Within PET-MAD-S 1.6 (machine-learned potential), Y3CuPbS7 (space group P6_3) is found to have a formation energy of -1.60 eV per atom.
ZrCuSn (space group P63mc) (+0.5% biaxial strain in the (0001) plane) was studied in HSE06 hybrid DFT (remark: without LO-TO splitting), where its ω_max(Γ) equals 209 cm-1.
Rb2Pd3Se4 (space group Fmmm) was studied in r²SCAN+D3(BJ), where its lowest zone-center optical phonon frequency (negative if imaginary) equals 60.89 cm-1.
Na2AgCuSe2 (space group P-6m2) was studied in DFT (PBEsol), where its bulk elastic modulus equals 39 GPa.
Within HSE06+D3(BJ), Hf3Se4Te2 (space group C2/m) (-1.5% (100) biaxial strain) is found to have a mean density of states in a window of roughly ±0.2 eV centred on E_F of 0.045 states/eV per atom, an E(ε) − E(0) of 3.697 meV per atom and an average in-plane stress (tensile positive) of -1.549 GPa.
Measurements on HfO2 (phase not stated) find a band gap of 5.6 eV. Within HSE06 hybrid DFT, t-hafnia is found to have a computed electronic band gap of 6.36 eV.
Within DFT-LDA, HfV3S6 (space group R-3) is found to have an orientationally averaged effective hole mass (harmonic average) of 1.794 m_e.
Measurements on BaSi2 (P6/mmm) find a volume of 26.87 Å³/atom (diffraction). BaSi2 (space group P6/mmm) was studied in TM, where its atomic volume equals 24.2 Å3/atom.